{"compound": "rhombohedral ordered Hf0.75Zr0.25S2", "space_group": "R-3m", "system": "+3.6% strain along the [1-100] axis, no transverse cell relaxation", "method": "rev-vdW-DF2", "me* [m0]": 0.49}
{"compound": "Sc3Ti5P8", "space_group": "R-3m", "method": "r2SCAN", "ΔEf [eV atom⁻¹]": -1.39}
{"compound": "monoclinic Ag2 Au1 In6 Pd1", "space_group": "P2", "method": "SCAN+rVV10", "remark": "doubtful: the k-mesh, or the interpolation on it, may be too coarse", "D(E) averaged from about 0.2 eV below to about 0.2 eV above EF [states/eV per atom]": 0.340}
{"compound": "Fe6Si3N2", "space_group": "R-3m", "system": "at 6 GPa", "method": "PBEsol+DMFT", "largest long-lived d-shell local moment in the paramagnetic state [μ_B]": 1.491, "maximum equal-time d-shell moment [μ_B]": 2.297, "ratio of the quasiparticle effective mass to the band mass": 2.349}
{"compound": "C18H4Cl4As4S4", "space_group": "P-1", "method": "HSE06+D3(BJ)", "calculated energy gap [eV]": 1.51}
{"compound": "orthorhombic Cr1 P1 Ru1", "space_group": "Pnma", "system": "at a pressure of 7.5 GPa", "method": "rSCAN", "total magnetic moment per atom [μB/atom]": 0.00}
{"compound": "orthorhombic chromium sulfide bromide (CrSBr)", "space_group": "Pmmn", "system": "in the CrSCl lattice", "method": "rev-vdW-DF2", "maximum spin magnetic moment on a single atom [μ_B]": 2.853, "measured": "CrSBr (Pmmn): ordered moment = 3.09 μB (for Cr, at 1.8 K, by neutron diffraction, on a powder)"}
{"compound": "CrCl3", "space_group": "Pm-3m", "method": "WC", "remark": "not the ground state", "volume per atom [Å³ per atom]": 25.3, "measured": "CrCl3 (P3212): volume = 22.60 Å³/atom (diffraction)"}
{"compound": "orthorhombic Mg1 Pb1 Se1 Te1", "space_group": "Pmn2_1", "method": "r2SCAN", "θD from elastic constants [K]": 158.9}
{"compound": "trigonal Ag1 Cu5", "space_group": "P-3m1", "method": "EAM (force field)", "c44 [GPa]": 24.89, "ν_VRH": 0.399, "longitudinal wave speed cL in a polycrystal [km s⁻¹]": 4.067, "polycrystalline transverse sound velocity [km s⁻¹]": 1.666, "θD from elastic constants [K]": 238.7}
{"compound": "rhombohedral Bi1 Cl6 In1", "space_group": "R-3", "method": "vdW-DF-cx", "me* [m0]": 1.15}
{"compound": "orthorhombic As1 B1 Hf2", "space_group": "Cmcm", "method": "r2SCAN", "crystal density [g/cc]": 11.28, "average nearest-neighbor distance [Å]": 2.479, "cell parameter a [Å]": 3.640, "b [Å]": 20.78, "c lattice constant [Å]": 3.447, "mean first-shell distance at the Hf site [Å]": 2.660}